r2SCAN gives K2PdC2 (space group P-3m1) (at the lattice parameters of Rb2PdC2) a theoretical E_g (direct) of 1.399 eV. Measurements on unstrained K2PdC2 (P-3m1) find a smallest direct gap of 2.55 eV (powder, diffuse reflectance).
PBE0 predicts that beta-germanium nitride (space group P63/m) (starting from the P63 structure) has a theoretical E_g (direct) of 3.980 eV.
HSE06@PBE gives elpasolite Cs2NaLuCl6 (space group Fm-3m) a theoretical E_g (direct) of 6.913 eV.
GW (G₀W₀@PBE) predicts that tungsten dinitride (WN2) (space group Fd-3m) has a theoretical E_g (direct) of 0.837 eV.
PBE gives Cd2TeSe (space group P-4m2) a theoretical E_g (direct) of 0.422 eV.
vdW-DF2 predicts that layered LiCoO2 (space group R-3m) (+2% biaxial strain in the (0001) plane) has a theoretical E_g (direct) of 1.009 eV.
HSE06@PBE gives germanium diselenide (GeSe2) (space group Ibam) a theoretical E_g (direct) of 1.741 eV. In the lab, GeSe2 (P21/c) shows a band gap of 2.5 eV (crystalline).
HSE06 predicts that Mg5CdO6 (space group Cm) has a theoretical E_g (direct) of 3.911 eV.
PBEsol predicts that 3C-silicon carbide (-3% equibiaxial strain in (001)) has a theoretical E_g (direct) of 4.434 eV. In experiments on unstrained SiC (cubic, F-43m), the smallest direct gap is 6.0 eV (300 K).
PBE0 gives CsCl-type CsH (space group Pm-3m) (+2.25% shear strain between [110] and [001]) a theoretical E_g (direct) of 4.258 eV. Experiment gives CsH (Fm-3m) a band gap of 4.4 eV (at zero pressure).
LDA gives ordered GaP0.75Sb0.25 (space group Amm2) (at the lattice parameters of Ga4P3As) a theoretical E_g (direct) of 0.276 eV.
MS2 gives 2H-Si0.5Ge0.5 (+3.6% equibiaxial strain in (0001)) a theoretical E_g (direct) of 0.363 eV.
PBE gives anti-K2NiF4-type Ca4P2O (+2.25% equibiaxial strain in (110)) a theoretical E_g (direct) of 1.439 eV.
GLLB-SC predicts that InGa5N6 (space group R3) (-0.8% equibiaxial strain in (11-20)) has a theoretical E_g (direct) of 2.297 eV.
HSE06@PBE gives Hg4GeS6 (space group Cc) (-0.75% equibiaxial strain in (001)) a theoretical E_g (direct) of 1.119 eV.
HSE06@PBE predicts that Rb2SeBr6 (space group Fm-3m) (at the lattice parameters of K2SeBr6) has a theoretical E_g (direct) of 2.983 eV.
PBE0@PBE predicts that ordered Ge0.125Si0.875C (space group P3m1) (+2% strain along the [0001] axis, no transverse cell relaxation) has a theoretical E_g (direct) of 4.998 eV.
B3PW91 gives potassium iodide (KI) (space group Fm-3m) a theoretical E_g (direct) of 5.326 eV. Experiment gives it a band gap of 6.2 eV (B1 (NaCl-type)).
PBE0 predicts that YScInN3 (space group P3m1) (+1.5% shear, axes [11-20] and [1-100]) has a theoretical E_g (direct) of 3.889 eV.
HSE06@PBE gives greenockite (cadmium sulphide) (+1.2% equibiaxial strain in (11-20)) a theoretical E_g (direct) of 2.011 eV. Measurements on unstrained CdS (P63mc) find a band gap of 2.58 eV (at 1.3 K).
r2SCAN gives ordered GeS0.5Se1.5 (space group C2) (+1.2% equibiaxial strain in (001)) a theoretical E_g (direct) of 2.278 eV.
HSE06 predicts that Al4PAs3 (space group Pmm2) has a theoretical E_g (direct) of 2.134 eV.
HSE06 predicts that CaPbHfTiO6 (space group Pm) (at 6 GPa) has a theoretical E_g (direct) of 4.268 eV.
HSE06@PBE predicts that ordered Al0.5Ga0.5As (space group P-4m2) (at the lattice parameters of AlGaP2) has a theoretical E_g (direct) of 1.976 eV.